Computed values

According to PBE, rhombohedral Hg<sub>2</sub>Cd<sub>3</sub>S<sub>3</sub>Se<sub>2</sub> in #160 (-1.5% biaxial strain in the (0001) plane) has an out-of-plane strain normal to (0001) of 1.256 %. At the PBE level, hexagonal MnLa<sub>4</sub>OS<sub>6</sub> in #186 (remark: not the ground state) shows an atomic volume of 22.4 Å³/atom. In experiments on MnLa4OS6 (P63mc), the volume is 22.12 Å³/atom (diffraction). According to PBEsol, tetragonal NbBa<sub>2</sub>InO<sub>6</sub> in #123 has an atomic volume of 14.2 Å³/atom. According to r²SCAN+rVV10, hexagonal ReMoS<sub>2</sub>Se<sub>2</sub> in #187 (+1.5% uniaxial strain along [11-20]) has a density of states within about 0.2 eV of the Fermi energy of 0.417 states/eV per atom. At the PBE0@PBE level, SnSiO4 in R-3m shows a theoretical lowest direct band-gap energy E<sub>dir</sub> of 4.268 eV. According to r²SCAN+D3(BJ), cubic CuCs<sub>2</sub>F<sub>6</sub> in #225 (-3% uniaxial strain along [111]) has a density of states within about 0.2 eV of the Fermi energy of 0.604 states/eV per atom, a spin polarisation in the vicinity of the Fermi level of 100 % and a maximum local spin moment of 0.589 Bohr magnetons. According to PBE+D3, GaAlN2 in P3m1 (P3m1 order with 33% unlike pairs) has a formation energy from the elements of -0.94 eV atom⁻¹. According to PBE, monoclinic NiPdGeSi in #6 has an atomic volume of 14.4 Å³/atom. At the HSE06 level, cubic SnAsO<sub>3</sub> in #225 shows a theoretical band-gap energy of 1.22 eV. According to SevenNet-l3i5 (machine-learned potential), trigonal Co<sub>9</sub>TiTa<sub>2</sub> in #164 (remark: without LO-TO splitting) has a top zone-centre optical mode of 274 cm⁻¹. At the rev-vdW-DF2 level, GeSb2S2Te2 in R3m (at 4 GPa) shows a unit-cell parameter a of 3.986 Å, a lattice parameter c of 37.05 Å, a volumetric mass density of 6.209 g/cm3, an average nearest-neighbor distance ⟨d<sub>NN</sub>⟩ of 2.773 Å, a shortest center-to-vertex distance in the S coordination polyhedron of 2.560 Å and a first-shell S bond distance (max.) of 2.671 Å. At the PBEsol level, rhombohedral Ta<sub>2</sub>LiNaS<sub>6</sub> in #146 shows a theoretical lowest direct band-gap energy E<sub>dir</sub> of 0.781 eV. At the WC level, trigonal Pt<sub>2</sub>Ir<sub>2</sub>GeSi in #156 shows a density of states within about 0.2 eV of the Fermi energy of 0.507 states/eV per atom. At the revPBE level, an isolated sheet of InBi<sub>2</sub>Sb<sub>3</sub>S<sub>9</sub> (remark: doubtful) shows an IP of 5.67 eV. According to PBE, rhombohedral GaAuTe<sub>2</sub> in #166 (at 2 GPa) has a density of states within about 0.2 eV of the Fermi energy of 0.501 states/eV per atom and an avg. Fermi velocity v<sub>F</sub> of 8.435 10⁵ m/s. According to rev-vdW-DF2, rhombohedral Ge<sub>2</sub>Sb<sub>2</sub>Te<sub>5</sub> in #160 has an atomic volume of 30.7 Å³/atom. According to PBE, Ga3AlP2Sb2 in Amm2 has a Debye temperature Θ<sub>D</sub> from the average sound velocity of 322.4 K. According to HSE06+D3(BJ)-ATM, InSc3N4 in P-6m2 (+1.5% shear strain between [11-20] and [0001]) has a theoretical lowest direct band-gap energy E<sub>dir</sub> of 2.181 eV. At the PBEsol level, monoclinic CaBAs in #12 (-3.6% biaxial strain in the (001) plane, other dimensions held) shows a density of states within about 0.2 eV of the Fermi energy of 0.692 states/eV per atom, a strain energy of 22.57 meV/atom and a ⟨σ<sub>∥</sub>⟩ (tension positive) of -4.997 GPa. At the rigid-ion Morse (force field) level, monoclinic Ca<sub>3</sub>BaO<sub>4</sub> in #12 (-1.5% biaxial strain in the (010) plane) shows an atomic volume of 14.9 Å³/atom. According to PBEsol, trigonal Ta<sub>2</sub>Nb in #164 has a volumetric mass density of 14.29 g/cm3, an average nearest-neighbor distance ⟨d<sub>NN</sub>⟩ of 2.822 Å, a unit-cell parameter a of 4.637 Å, a lattice parameter c of 2.838 Å and a ⟨d⟩ from the Ta site to its 8 NNs of 2.847 Å. At the MACE-MPA-0 (machine-learned potential) level, orthorhombic VTaIn<sub>2</sub>O<sub>8</sub> in #38 (+1.2% uniaxial strain along [010]) shows an atomic volume of 14.9 Å³/atom. According to PBE, tetragonal Pb<sub>5</sub>STe<sub>4</sub> in #139 (+1.5% biaxial strain in the (001) plane) has an out-of-plane strain normal to (001) of -0.226 %. According to revPBE, B2 CsCl (+1.5% biaxial strain in the (001) plane, other dimensions held) has a strain energy of 2.128 meV/atom and a ⟨σ<sub>∥</sub>⟩ (tension positive) of 0.575 GPa. At the PBEsol level, ScRuFe$_2$O$_6$ in R3 shows a magnetization M of 0.10 μB/atom. According to MACE-MPA-0 (machine-learned potential), orthorhombic SnNiCuAu in #31 has a bulk modulus B of 121 GPa. According to PBE, a sheet of CdSe (remark: doubtful) has a CBM depth below vacuum of 4.80 eV. According to HSE06, CaTiO3 in Pm-3m (on the lattice of SrTiO3) has a theoretical band-gap energy of 3.25 eV. When CaTiO3 (Pnma) is measured, the band gap is 3.4 eV (n-type). According to PBEsol, Ru5Si3 in Pbam (+1.6% biaxial strain in the (001) plane) has a unit-cell parameter a of 5.291 Å, a unit-cell parameter b of 9.925 Å, a lattice parameter c of 3.957 Å, a volumetric mass density of 9.424 g/cm3, an average nearest-neighbor distance ⟨d<sub>NN</sub>⟩ of 2.426 Å and a shortest center-to-vertex distance in the Si coordination polyhedron of 2.395 Å. At the r²SCAN level, RuPt in P-6m2 (+1.5% biaxial strain in the (11-20) plane) shows a density of states within about 0.2 eV of the Fermi energy of 1.397 states/eV per atom, an avg. Fermi velocity v<sub>F</sub> of 3.613 10⁵ m/s, a strain energy of 9.428 meV/atom and a ⟨σ<sub>∥</sub>⟩ (tension positive) of 6.813 GPa. According to rev-vdW-DF2, 2H-PbI<sub>2</sub> (+3% biaxial strain in the (0001) plane, other dimensions held) has a theoretical lowest direct band-gap energy E<sub>dir</sub> of 2.164 eV. Measurements on unstrained PbI2 (P-3m1) find a band gap of 2.32 eV (298 K, direct). At the HSE06@PBE level, an isolated sheet of GaSbSe<sub>2</sub>Te (remark: doubtful) shows an IP of 5.48 eV.